Calculated properties

monoclinic HfZrCoNi3Si4 (P2, no. 3)
functional: SevenNet-l3i5 (machine-learned potential)
formation energy: -0.80 eV/atom

monoclinic InTe (C2/m, no. 12)
functional: PBE
remark: doubtful: it includes the strain energy of another functional's geometry
formation energy: -0.27 eV/atom
observed: InTe (I4/mcm): formation enthalpy = -71.2 kJ/mol (298.15 K, direct synthesis in a calorimetric bomb)